Relaxed structures from a DFT study of Cr on Al's site in MgAl2O4 (Fd-3m)

They can include metastable forms and reference structures, such as a clean host or a free molecule. Learned potentials proposed many of the starting structures, and made any amorphous part.

A periodic cell (Al23CrMg12O48, charge -1, net moment 4 μB), relaxed in HSE06:
84
Lattice="-8.0847 -4.0424 4.0424 -4.0424 4.0424 8.0847 -4.0424 8.0847 -4.0424" pbc="T T T"
Al -4.008 6.119 -2.006
Al -6.067 8.089 -2.01
O -5.946 6.189 -1.918
O -9.927 3.983 -0.139
O -4.173 6.198 -0.083
O -5.983 7.971 -0.094
Al -2.025 2.03 -0.008
Al -8.046 4.043 -0.035
Al -6.063 6.063 0.001
O -3.935 1.913 0.109
O -6.138 4.154 0.092
O -7.952 5.931 0.081
Mg -7.085 1.021 1.006
Mg -11.153 4.981 0.973
Mg -7.088 9.087 1.036
O -7.945 4.102 1.846
O -3.937 0.111 1.913
O -2.139 1.917 1.91
O -6.176 5.94 1.919
Al -10.089 0.051 2.036
O -10.159 1.963 1.965
Al -4.04 2.021 2.021
Al -6.057 4.039 2.008
Al -8.114 6.007 2.004
O -8.239 7.891 2.017
Al -10.117 8.033 2.007
O -8.176 -0.107 2.148
O -5.941 2.127 2.131
O -4.145 3.931 2.129
O -10.048 6.121 2.077
O -12.265 3.982 2.198
Mg -5.049 -1.02 3.044
Mg -9.055 3.102 3.07
Mg -5.076 7.081 3.05
O -8.285 5.856 3.841
O -8.204 -1.926 3.922
O -9.977 -0.108 3.949
O -4.145 2.129 3.933
O -5.938 3.919 3.932
O -10.108 7.891 3.885
Al -8.084 -0.001 4.041
Al -6.054 2.013 4.049
Al -4.037 4.042 4.038
Al -10.121 6.007 4.011
Cr -8.083 8.085 4.042
O -6.19 0.109 4.137
Al -12.16 4.044 4.079
O -7.96 1.924 4.165
O -10.279 4.102 4.181
O -12.044 5.931 4.173
O -6.057 8.278 4.2
O -7.882 10.314 4.242
Mg -11.119 1.022 5.039
Mg -11.088 9.088 5.037
Mg -7.074 5.031 5.051
O -7.988 0.109 5.935
O -3.929 4.167 5.939
O -10.207 5.94 5.949
O -6.16 1.894 5.965
O -12.033 4.154 5.987
Al -8.076 2.013 6.071
Al -10.116 4.039 6.068
Al -12.125 6.063 6.063
O -12.217 7.972 6.142
Al -14.133 8.088 6.059
O -7.925 8.278 6.067
O -9.994 2.126 6.183
O -8.193 3.919 6.187
O -14.043 6.187 6.178
O -5.965 6.19 6.161
Mg -9.076 7.081 7.048
Mg -9.08 -1.019 7.077
Mg -5.05 3.053 7.074
O -8.191 2.129 7.98
O -9.995 3.932 7.98
O -12.206 6.198 7.952
Al -10.103 2.022 8.084
Al -8.086 4.042 8.088
Al -14.13 6.12 8.116
O -10.213 0.112 8.189
O -12.015 1.912 8.191
O -6.185 4.167 8.194
O -10.215 1.916 9.985
Al -12.133 2.031 10.1

A periodic cell (Al23CrMg12O48, charge -3), relaxed in HSE06:
84
Lattice="-8.0847 -4.0424 4.0424 -4.0424 4.0424 8.0847 -4.0424 8.0847 -4.0424" pbc="T T T"
Al -3.961 6.119 -2
Al -6.073 8.075 -2.011
O -5.947 6.184 -1.933
O -3.747 4.345 -1.823
O -9.941 3.973 -0.163
Al -8.018 4.03 -0.086
O -4.192 6.226 -0.069
O -6.018 7.971 -0.113
Al -1.978 2.028 0.024
O -6.103 4.119 0.007
O -7.951 5.907 0.024
Al -6.052 6.03 -0.044
O -3.912 1.923 0.103
Mg -7.122 1.031 0.993
Mg -11.13 4.955 0.988
Mg -7.106 9.07 1.069
O -7.909 4.078 1.767
O -6.159 5.894 1.828
O -3.942 0.121 1.904
O -2.131 1.914 1.923
Al -4.037 2.03 2.011
O -10.122 2.103 1.999
Al -6.044 4.03 1.956
Al -8.105 6.015 1.96
O -10.097 6.138 2.027
O -8.251 7.847 1.972
Al -10.079 8.038 2.039
Al -10.05 0.043 2.068
O -5.933 2.129 2.121
O -4.131 3.933 2.118
O -8.108 -0.107 2.212
O -12.281 3.971 2.176
Mg -5.053 -0.999 3.052
Mg -9.007 3.234 3.112
Mg -5.262 7.056 3.126
O -8.423 5.68 3.698
O -4.141 2.148 3.937
O -5.947 3.957 3.923
O -10.134 7.85 3.87
O -8.142 -1.923 3.978
O -9.908 -0.106 4.01
Al -4.055 4.068 4.04
Al -10.162 6.014 4.004
Al -8.043 0.014 4.075
O -6.168 0.151 4.146
Al -6.053 2.054 4.058
Al -12.204 4.028 4.099
O -7.947 1.964 4.171
O -10.352 4.078 4.207
O -12.094 5.908 4.166
Cr -7.923 7.785 4.176
O -7.878 10.134 4.237
Mg -11.124 1.033 4.999
Mg -7.094 5.298 5.015
Mg -11.05 9.071 5.008
O -7.972 0.152 5.952
O -6.143 1.921 5.974
O -12.11 4.121 6.014
O -3.906 4.15 5.955
O -10.285 5.899 5.953
Al -14.127 8.077 6.045
Al -8.059 2.056 6.064
Al -10.16 4.033 6.072
Al -12.159 6.032 6.064
O -12.23 7.973 6.098
O -9.995 2.131 6.184
O -8.193 3.96 6.169
O -14.049 6.186 6.17
O -5.846 6.151 6.274
Mg -8.994 7.056 6.865
Mg -9.068 -0.999 7.065
Mg -5.007 3.012 7.11
O -12.183 6.23 7.924
O -8.181 2.15 7.975
O -10 3.936 7.985
Al -10.108 2.032 8.08
Al -8.077 4.068 8.063
O -10.214 0.123 8.176
O -12.014 1.923 8.205
O -6.162 4.149 8.211
Al -14.116 6.122 8.156
O -13.929 4.354 8.375
O -10.195 1.915 9.986
Al -12.094 2.029 10.14

A periodic cell (Al23CrMg12O48, charge -3, net moment 4 μB), relaxed in HSE06 with forces of up to 0.16 eV/Å left:
84
Lattice="-8.0847 -4.0424 4.0424 -4.0424 4.0424 8.0847 -4.0424 8.0847 -4.0424" pbc="T T T"
Al -3.974 6.127 -2.005
Al -6.072 8.08 -2.005
O -5.945 6.184 -1.936
O -9.913 3.996 -0.163
Al -8.017 4.034 -0.087
O -4.197 6.216 -0.065
O -6.023 7.965 -0.108
Al -1.981 2.034 0.029
O -6.109 4.126 0.023
O -7.948 5.901 0.014
Al -6.056 6.037 -0.041
O -3.914 1.923 0.116
Mg -7.121 1.032 0.992
Mg -11.159 4.925 0.968
Mg -7.099 9.077 1.061
O -7.912 4.079 1.772
O -6.165 5.901 1.816
O -3.939 0.119 1.909
O -2.128 1.921 1.925
Al -8.128 5.999 1.938
O -8.279 7.845 1.895
Al -4.033 2.028 2.017
O -10.124 2.091 2.027
Al -6.041 4.035 1.963
O -10.109 6.115 2.013
Al -10.094 8.035 2.028
Al -10.039 0.104 2.083
O -5.928 2.124 2.111
O -4.125 3.936 2.117
O -8.122 -0.1 2.204
O -12.287 3.987 2.21
Mg -5.05 -0.997 3.061
Mg -9.011 3.25 3.124
Mg -5.234 7.028 3.156
O -8.457 5.638 3.719
O -10.208 7.843 3.848
O -4.129 2.14 3.929
O -5.927 3.909 3.911
O -8.149 -1.918 3.972
O -9.919 -0.091 4.005
Al -6.049 2.034 4.046
Al -4.034 4.061 4.033
Al -10.211 6.001 3.974
Al -8.052 0.018 4.07
O -6.187 0.148 4.128
Al -12.214 4.019 4.113
O -7.947 1.972 4.167
O -10.367 4.074 4.216
O -12.11 5.899 4.18
Cr -7.804 7.557 4.176
O -7.863 10.317 4.26
Mg -11.118 1.048 5.015
Mg -7.016 5.178 4.993
Mg -11.061 9.08 5.005
O -7.987 0.152 5.935
O -3.905 4.158 5.945
O -10.253 5.927 5.938
O -6.145 1.914 5.969
O -12.096 4.132 6.031
Al -14.121 8.087 6.044
Al -8.061 2.055 6.058
Al -10.149 4.045 6.075
Al -12.155 6.041 6.073
O -12.223 7.973 6.095
O -9.987 2.141 6.186
O -8.182 3.958 6.17
O -14.053 6.197 6.177
O -7.825 8.37 6.238
O -5.866 6.156 6.289
Mg -9.015 7.061 6.96
Mg -9.057 -0.998 7.068
Mg -5.027 3.039 7.09
O -12.168 6.24 7.924
O -8.18 2.156 7.975
O -9.989 3.949 7.984
Al -10.096 2.036 8.084
Al -8.073 4.068 8.07
O -10.199 0.121 8.177
O -11.979 1.918 8.203
O -6.168 4.156 8.217
Al -14.125 6.159 8.155
O -13.931 4.399 8.361
O -10.191 1.922 9.99
Al -12.105 2.032 10.133

A periodic cell (Al23CrMg12O48, charge -2, net moment 5 μB), relaxed in HSE06:
84
Lattice="-8.0847 -4.0424 4.0424 -4.0424 4.0424 8.0847 -4.0424 8.0847 -4.0424" pbc="T T T"
Al -3.983 6.113 -1.977
Al -6.067 8.082 -2.001
O -5.939 6.182 -1.916
O -9.907 3.983 -0.153
Al -8.029 4.041 -0.053
O -6.002 7.972 -0.091
Al -2.016 2.022 -0.002
O -7.939 5.899 0.041
Al -6.062 6.063 0
O -4.185 6.229 -0.043
O -3.931 1.905 0.112
O -6.12 4.154 0.09
Mg -7.106 1.016 1.009
Mg -11.167 4.925 0.958
Mg -7.106 9.082 1.049
O -7.931 4.101 1.824
O -8.316 7.84 1.826
O -3.941 0.109 1.916
O -2.139 1.913 1.917
O -6.183 5.945 1.916
O -10.125 2.009 1.997
Al -4.04 2.021 2.021
Al -6.056 4.046 2
Al -8.139 6.014 1.975
O -10.082 6.075 2.046
Al -10.134 8.011 1.986
Al -10.073 0.074 2.056
O -5.942 2.13 2.124
O -4.14 3.934 2.125
O -8.154 -0.122 2.176
O -12.277 3.983 2.219
Mg -5.048 -1.015 3.071
Mg -9.039 3.159 3.085
Mg -5.092 7.089 3.066
O -8.323 5.811 3.8
O -10.268 7.846 3.813
O -8.2 -1.953 3.924
O -4.148 2.137 3.93
O -5.94 3.933 3.928
O -9.942 -0.124 3.978
Al -8.083 -0.001 4.041
Al -6.063 2.021 4.043
Al -4.037 4.042 4.037
Al -10.146 6.013 3.987
Cr -8.083 8.085 4.042
O -6.225 0.125 4.107
Al -12.178 4.045 4.096
O -7.964 1.951 4.162
O -10.3 4.102 4.194
O -12.079 5.908 4.184
O -5.897 8.323 4.272
O -7.844 10.359 4.283
Mg -11.118 1.016 5.012
Mg -7.088 5.066 5.037
Mg -11.072 9.08 5.02
O -8.011 0.123 5.907
O -3.928 4.153 5.941
O -10.207 5.945 5.943
O -6.17 1.902 5.953
O -12.036 4.158 6.006
Al -8.081 2.02 6.063
Al -10.123 4.045 6.069
Al -12.125 6.063 6.063
O -12.215 7.968 6.122
Al -14.127 8.082 6.058
O -10.002 2.129 6.182
O -8.195 3.933 6.185
O -14.042 6.182 6.184
O -5.954 6.182 6.173
O -7.848 8.329 6.259
Mg -9.058 7.087 7.035
Mg -9.06 -1.014 7.074
Mg -5.036 3.019 7.089
O -12.172 6.221 7.941
O -8.192 2.135 7.977
O -9.999 3.934 7.985
Al -10.103 2.022 8.084
Al -8.087 4.041 8.089
Al -14.105 6.113 8.141
O -10.21 0.11 8.185
O -12.014 1.906 8.194
O -6.183 4.152 8.198
O -10.207 1.914 9.986
Al -12.128 2.023 10.108

A periodic cell (Al23CrMg12O48, charge +3), relaxed in HSE06 with forces of up to 0.11 eV/Å left:
84
Lattice="-8.0847 -4.0424 4.0424 -4.0424 4.0424 8.0847 -4.0424 8.0847 -4.0424" pbc="T T T"
Al -4.051 6.091 -1.972
Al -6.05 8.091 -2.013
O -5.93 6.174 -1.919
O -10.004 3.928 -0.094
O -4.144 6.164 -0.107
O -5.942 7.968 -0.114
Al -2.017 2.023 0.011
Al -8.078 4.044 -0.004
Al -6.062 6.064 0
O -3.929 1.908 0.103
O -6.181 4.159 0.113
O -7.979 5.964 0.106
Mg -7.061 1.004 1.007
Mg -11.101 5.079 1.026
Mg -7.036 9.118 0.983
O -3.918 0.12 1.905
O -10.251 1.872 1.87
O -2.125 1.913 1.916
O -7.989 4.16 1.92
O -6.193 5.954 1.918
Al -10.084 -0.018 2.05
Al -4.04 2.021 2.021
Al -6.073 4.036 2.013
Al -8.072 6.036 1.971
O -8.205 -0.112 2.121
O -5.955 2.129 2.126
O -12.218 3.925 2.122
O -4.162 3.923 2.137
O -9.956 6.213 2.172
O -8.177 7.999 2.171
Mg -5.046 -1.005 3.018
Mg -9.107 3.006 3.016
Mg -5.023 7.05 2.992
O -8.187 -1.897 3.937
O -10.002 -0.112 3.926
O -4.152 2.134 3.939
O -5.956 3.92 3.93
Al -8.083 0 4.042
Al -6.063 2.02 4.031
Al -12.129 4.041 4.046
Al -4.041 4.043 4.042
O -8.16 6.257 3.966
O -9.937 8.007 3.957
Cr -8.083 8.085 4.042
O -7.978 1.897 4.147
O -10.204 4.157 4.136
O -12.016 5.964 4.146
Al -10.153 6.027 4.051
O -6.228 8.162 4.128
O -8.005 9.912 4.118
O -6.163 0.112 4.158
Mg -11.119 1.005 5.066
Mg -7.05 5.031 5.076
Mg -11.142 9.12 5.093
O -12.01 4.16 5.945
O -10.205 5.956 5.929
O -7.989 8.171 5.914
Al -6.082 0.018 6.034
O -7.96 0.112 5.963
O -6.168 1.903 5.957
O -3.928 4.166 5.957
Al -8.092 2.019 6.062
Al -10.111 4.034 6.053
Al -12.125 6.064 6.063
Al -14.139 8.093 6.074
O -9.998 2.128 6.171
O -8.195 3.919 6.169
O -14.045 6.171 6.198
O -5.955 6.181 6.17
O -12.24 7.967 6.182
Mg -9.105 -1.004 7.078
Mg -5.073 3.054 7.05
Mg -9.129 7.052 7.101
O -8.185 2.134 7.974
O -9.987 3.924 7.963
O -12.234 6.163 7.981
Al -10.104 2.021 8.085
Al -8.082 4.042 8.085
Al -14.096 6.1 8.076
O -10.22 0.119 8.206
O -12.023 1.909 8.195
O -6.167 4.165 8.197
O -10.21 1.914 9.998
Al -12.116 2.024 10.107

A periodic cell (Al23CrMg12O48, charge -3, net moment 4 μB), relaxed in HSE06 with forces of up to 0.12 eV/Å left:
84
Lattice="-8.0847 -4.0424 4.0424 -4.0424 4.0424 8.0847 -4.0424 8.0847 -4.0424" pbc="T T T"
Al -3.981 6.129 -1.978
Al -6.07 8.086 -1.997
O -5.944 6.193 -1.909
O -9.89 3.999 -0.157
Al -8.017 4.05 -0.067
O -6.014 7.971 -0.079
Al -2.017 2.023 -0.002
O -7.94 5.913 0.047
Al -6.061 6.064 -0.001
O -4.182 6.214 -0.047
O -3.933 1.913 0.109
O -6.11 4.157 0.079
Mg -7.117 1.016 1.001
Mg -11.174 4.91 0.951
Mg -7.116 9.078 1.082
O -7.923 4.092 1.809
O -3.942 0.112 1.913
O -2.139 1.918 1.92
O -6.18 5.934 1.908
O -8.32 7.835 1.896
O -10.123 2.02 2.012
Al -4.04 2.021 2.021
Al -6.052 4.04 1.997
Al -8.143 5.999 1.978
O -10.085 6.065 2.03
Al -10.15 8.006 1.989
Al -10.058 0.08 2.053
O -5.942 2.124 2.122
O -4.138 3.93 2.129
O -8.132 -0.124 2.193
O -12.284 3.994 2.232
Mg -5.05 -1.018 3.058
Mg -9.034 3.175 3.09
Mg -5.114 7.084 3.077
O -8.35 5.764 3.787
O -10.345 7.81 3.791
O -8.199 -1.947 3.932
O -4.148 2.13 3.933
O -5.94 3.93 3.927
O -9.953 -0.118 3.968
Al -8.082 0.001 4.043
Al -6.064 2.019 4.044
Al -4.037 4.041 4.044
Al -10.163 5.997 3.982
Cr -8.083 8.084 4.043
O -6.211 0.118 4.116
Al -12.191 4.034 4.108
O -7.966 1.948 4.152
O -10.318 4.086 4.199
O -12.098 5.885 4.191
O -7.815 10.405 4.298
Mg -11.114 1.018 5.026
Mg -7.087 5.086 5.034
Mg -11.052 9.086 5.006
O -8.033 0.124 5.892
O -6.183 1.899 5.949
O -3.922 4.15 5.946
O -10.22 5.936 5.941
O -12.04 4.144 6.013
Al -8.083 2.022 6.058
Al -10.13 4.043 6.071
Al -12.125 6.064 6.063
O -12.21 7.983 6.113
Al -14.12 8.085 6.055
O -10 2.129 6.183
O -8.201 3.934 6.181
O -14.03 6.191 6.185
O -5.939 6.186 6.178
O -7.845 8.335 6.19
Mg -9.05 7.092 7.002
Mg -9.048 -1.017 7.083
Mg -5.036 2.999 7.093
O -12.152 6.241 7.936
O -8.199 2.137 7.976
O -9.999 3.934 7.986
Al -10.104 2.021 8.085
Al -8.086 4.045 8.083
Al -14.087 6.13 8.144
O -10.208 0.107 8.182
O -12.009 1.906 8.192
O -6.183 4.155 8.2
O -13.906 4.317 8.335
O -10.206 1.914 9.987
Al -12.124 2.019 10.111

A periodic cell (Al23CrMg12O48, charge +3), relaxed in DD-RSH-CAM:
84
Lattice="-8.0847 -4.0424 4.0424 -4.0424 4.0424 8.0847 -4.0424 8.0847 -4.0424" pbc="T T T"
Al -4.058 6.127 -1.961
O -5.916 6.17 -1.913
O -10.002 3.928 -0.092
O -4.143 6.16 -0.117
O -5.934 7.963 -0.118
Al -2.021 2.017 0.016
Al -8.076 4.042 -0.007
Al -6.061 6.064 0
O -3.919 1.91 0.112
O -6.189 4.165 0.118
O -7.98 5.967 0.117
Mg -7.044 0.997 1.012
Mg -11.11 5.099 1.014
Mg -7.02 9.149 0.956
O -10.28 1.839 1.845
O -3.915 0.11 1.901
O -2.132 1.909 1.909
O -7.991 4.156 1.92
O -6.208 5.957 1.914
Al -2.028 0.021 2.012
Al -4.04 2.021 2.021
Al -6.052 4.021 2.03
Al -8.064 5.997 1.962
O -8.205 -0.101 2.118
Al -10.043 -0.028 2.083
O -5.949 2.133 2.133
O -12.217 3.928 2.123
O -4.165 3.932 2.141
O -9.927 6.248 2.198
O -8.135 8.034 2.256
Mg -5.053 -0.997 3.003
Mg -9.097 2.985 3.027
Mg -4.998 7.022 2.982
O -8.198 -1.884 3.927
O -10.007 -0.102 3.92
O -4.162 2.133 3.93
O -5.956 3.925 3.931
Al -8.084 0 4.041
Al -6.06 2.026 4.025
Al -12.131 4.042 4.049
Al -4.04 4.043 4.042
O -8.144 6.292 3.98
O -9.869 8.033 3.99
Cr -8.085 8.087 4.038
O -10.205 4.156 4.134
O -12.008 5.967 4.144
Al -10.163 5.997 4.061
O -6.295 8.14 4.096
O -8.022 9.879 4.104
O -6.159 0.101 4.164
O -7.967 1.884 4.158
Mg -11.113 0.997 5.081
Mg -7.026 5.015 5.099
Mg -11.169 9.149 5.105
O -8.027 8.139 5.83
O -12.007 4.165 5.936
O -10.211 5.957 5.917
Al -6.127 0.028 5.998
O -7.962 0.101 5.966
O -6.169 1.878 5.955
O -3.929 4.159 5.958
Al -8.1 2.026 6.065
Al -10.095 4.021 6.073
Al -12.125 6.064 6.063
O -9.992 2.133 6.176
O -8.194 3.925 6.169
O -14.038 6.17 6.209
O -5.953 6.205 6.172
O -12.243 7.963 6.191
Mg -5.098 3.071 7.027
Mg -9.122 -0.997 7.072
Mg -9.143 7.023 7.126
O -8.195 2.133 7.963
O -9.984 3.932 7.96
O -12.241 6.16 7.982
Al -10.104 2.021 8.085
Al -8.083 4.043 8.085
Al -14.086 6.128 8.067
O -10.224 0.11 8.21
O -12.013 1.91 8.205
O -6.167 4.159 8.196
O -10.216 1.909 9.993
Al -10.113 0.021 10.097
Al -12.109 2.017 10.104

A periodic cell (Al23CrMg12O48, charge +3, net moment 2 μB), relaxed in DD-RSH-CAM with forces of up to 0.14 eV/Å left:
84
Lattice="-8.0847 -4.0424 4.0424 -4.0424 4.0424 8.0847 -4.0424 8.0847 -4.0424" pbc="T T T"
Al -4.062 6.166 -1.978
O -5.932 6.191 -1.906
O -10.003 3.934 -0.086
O -4.156 6.18 -0.113
O -5.942 7.977 -0.117
Al -2.013 2.02 0.004
Al -8.094 4.038 0.009
Al -6.068 6.071 0.007
O -3.907 1.908 0.111
O -6.209 4.164 0.128
O -7.989 5.962 0.123
Mg -7.028 9.163 0.942
Mg -7.018 1.007 0.999
Mg -11.117 5.1 1.015
O -3.91 0.117 1.896
O -10.277 1.805 1.892
O -2.123 1.921 1.901
O -8.006 4.148 1.919
O -6.207 5.957 1.911
Al -2.026 0.034 2.013
Al -4.03 2.032 2.016
Al -6.055 4.038 2.03
Al -8.079 5.99 1.982
O -8.122 -0.114 2.118
Al -9.89 -0.014 2.066
O -5.94 2.15 2.119
O -12.219 3.949 2.133
O -4.16 3.942 2.131
O -9.982 6.263 2.195
O -8.169 8.007 2.161
Mg -5.037 -1.005 2.991
Mg -9.095 2.978 3.034
Mg -5.023 7.02 3.005
O -8.19 -1.885 3.917
O -9.984 -0.091 3.896
O -4.161 2.144 3.915
O -5.952 3.935 3.928
O -8.19 6.222 3.905
Cr -8.129 8.1 3.915
Al -8.063 -0.001 4.042
Al -6.055 2.043 4.012
Al -4.034 4.048 4.032
O -6.157 0.104 4.12
Al -12.143 4.038 4.062
O -10.216 4.121 4.143
Al -10.129 5.938 4.059
O -9.805 8.09 4.091
O -7.964 9.962 4.119
O -7.953 1.883 4.151
O -11.988 5.962 4.159
O -6.358 8.093 4.231
Mg -11.111 1.007 5.06
Mg -7.045 5.047 5.073
Mg -11.194 9.167 5.142
Al -6.117 0.014 5.917
O -6.155 1.863 5.946
O -10.214 5.928 5.927
O -8.26 8.238 5.943
O -7.947 0.1 5.953
O -12.018 4.152 5.953
O -3.921 4.156 5.95
Al -8.083 2.027 6.059
Al -10.095 4.004 6.076
Al -12.132 6.048 6.073
O -9.98 2.123 6.175
O -8.181 3.921 6.164
O -14.04 6.158 6.211
O -5.949 6.228 6.167
O -12.243 7.947 6.202
Mg -5.079 3.059 7.036
Mg -9.098 -1.006 7.073
Mg -9.211 6.957 7.2
O -8.183 2.127 7.958
O -9.967 3.928 7.957
O -12.269 6.142 7.997
Al -10.093 2.011 8.079
Al -8.065 4.038 8.078
Al -14.141 6.141 8.08
O -10.214 0.101 8.204
O -12.003 1.913 8.207
O -6.158 4.166 8.19
O -10.193 1.891 9.987
Al -10.106 0.003 10.095
Al -12.078 1.992 10.105

A periodic cell (Al23CrMg12O48, charge +2, net moment 1 μB), relaxed in DD-RSH-CAM with forces of up to 0.11 eV/Å left:
84
Lattice="-8.0847 -4.0424 4.0424 -4.0424 4.0424 8.0847 -4.0424 8.0847 -4.0424" pbc="T T T"
Al -4.055 6.111 -1.991
O -5.93 6.175 -1.909
O -9.997 3.931 -0.099
O -4.146 6.164 -0.123
O -5.939 7.967 -0.117
Al -2.022 2.021 0.01
Al -8.079 4.043 -0.004
Al -6.062 6.064 0
O -3.922 1.909 0.112
O -6.184 4.16 0.117
O -7.977 5.963 0.123
Mg -7.052 1.004 1.01
Mg -11.112 5.087 1.013
Mg -7.036 9.134 0.974
O -3.919 0.112 1.903
O -10.253 1.864 1.871
O -2.133 1.908 1.907
O -7.984 4.154 1.914
O -6.193 5.952 1.909
Al -2.024 0.014 2.014
Al -4.04 2.021 2.021
Al -6.056 4.029 2.028
Al -8.067 6.016 1.991
O -8.206 -0.102 2.122
Al -10.061 -0.016 2.067
O -5.948 2.134 2.135
O -12.223 3.93 2.128
O -4.162 3.93 2.139
O -9.955 6.221 2.171
O -8.157 8.006 2.216
Mg -5.05 -1.004 3.011
Mg -9.096 2.997 3.029
Mg -5.015 7.035 2.995
O -8.2 -1.891 3.925
O -10.002 -0.102 3.921
O -4.159 2.133 3.93
O -5.953 3.923 3.932
O -8.175 6.228 3.949
Al -8.083 0 4.042
Al -6.059 2.022 4.032
Al -12.129 4.042 4.046
Al -4.041 4.042 4.042
O -9.904 8.008 3.968
Cr -8.083 8.085 4.042
O -10.21 4.154 4.141
O -12.001 5.964 4.148
Al -10.133 6.014 4.057
O -6.261 8.162 4.116
O -7.99 9.942 4.135
O -6.163 0.102 4.163
O -7.965 1.891 4.159
Mg -11.115 1.004 5.073
Mg -7.042 5.025 5.083
Mg -11.151 9.135 5.09
O -12.008 4.161 5.941
O -10.215 5.952 5.932
O -8.007 8.164 5.869
Al -6.105 0.016 6.017
O -7.96 0.102 5.962
O -6.169 1.884 5.955
O -3.93 4.162 5.955
Al -8.092 2.022 6.066
Al -10.097 4.029 6.069
Al -12.125 6.064 6.063
O -9.99 2.134 6.177
O -8.193 3.923 6.172
O -14.035 6.175 6.195
O -5.954 6.201 6.171
O -12.242 7.967 6.185
Mg -5.081 3.06 7.043
Mg -9.114 -1.004 7.074
Mg -9.129 7.036 7.11
O -8.195 2.133 7.966
O -9.985 3.93 7.963
O -12.248 6.164 7.979
Al -10.104 2.021 8.085
Al -8.082 4.042 8.084
Al -14.117 6.112 8.07
O -10.222 0.112 8.206
O -12.013 1.91 8.203
O -6.17 4.161 8.195
O -10.218 1.908 9.992
Al -10.111 0.014 10.1
Al -12.116 2.021 10.103

A periodic cell (Al23CrMg12O48, charge +1, net moment 2 μB), relaxed in DD-RSH-CAM:
84
Lattice="-8.0847 -4.0424 4.0424 -4.0424 4.0424 8.0847 -4.0424 8.0847 -4.0424" pbc="T T T"
Al -4.033 6.092 -1.995
O -5.926 6.175 -1.91
O -9.983 3.926 -0.108
O -4.143 6.174 -0.115
O -5.937 7.967 -0.115
Al -2.011 2.021 0.004
Al -8.07 4.042 -0.004
Al -6.053 6.064 0
O -3.915 1.908 0.113
O -6.17 4.161 0.115
O -7.963 5.955 0.115
Mg -7.052 1.008 1.013
Mg -11.106 5.064 1.008
Mg -7.046 9.114 0.992
O -3.915 0.113 1.905
O -10.223 1.897 1.899
O -2.126 1.907 1.907
O -7.966 4.159 1.911
O -6.181 5.953 1.91
Al -10.066 -0.003 2.043
Al -2.015 0.006 2.018
Al -4.032 2.022 2.022
Al -6.048 4.037 2.025
Al -8.074 6.036 1.995
O -8.189 -0.107 2.133
O -5.938 2.136 2.136
O -12.225 3.927 2.132
O -4.149 3.93 2.137
O -9.967 6.189 2.144
O -8.181 7.981 2.158
Mg -5.044 -1.007 3.022
Mg -9.084 3.022 3.034
Mg -5.024 7.057 3.017
O -8.189 -1.9 3.928
O -9.986 -0.108 3.924
O -4.148 2.135 3.93
O -5.941 3.928 3.93
O -8.184 6.198 3.938
O -9.974 7.973 3.932
Al -8.074 0.001 4.043
Al -6.053 2.023 4.039
Al -12.121 4.043 4.047
Al -4.031 4.043 4.042
Al -10.124 6.042 4.044
Cr -8.074 8.085 4.043
O -7.965 9.973 4.147
O -6.163 0.109 4.161
O -7.959 1.902 4.158
O -10.208 4.16 4.151
O -12.005 5.953 4.152
O -6.174 8.197 4.152
Mg -11.104 1.008 5.063
Mg -7.046 5.038 5.071
Mg -11.125 9.113 5.068
O -12.003 4.16 5.946
O -10.21 5.953 5.939
O -7.968 8.189 5.928
Al -6.083 0.004 6.042
O -7.96 0.108 5.952
O -6.167 1.897 5.953
O -3.918 4.157 5.952
Al -8.08 2.023 6.064
Al -10.094 4.038 6.067
Al -12.117 6.064 6.064
O -9.982 2.136 6.177
O -8.188 3.929 6.175
O -14.023 6.176 6.189
O -5.939 6.189 6.175
O -12.231 7.968 6.182
Mg -9.097 -1.007 7.073
Mg -5.06 3.048 7.057
Mg -9.103 7.056 7.093
O -8.188 2.135 7.968
O -9.98 3.931 7.968
O -12.229 6.176 7.975
Al -10.095 2.022 8.085
Al -8.076 4.043 8.085
Al -14.11 6.087 8.084
O -10.211 0.113 8.202
O -12.002 1.908 8.203
O -6.165 4.158 8.198
O -10.21 1.907 9.993
Al -10.097 0.006 10.103
Al -12.111 2.02 10.107
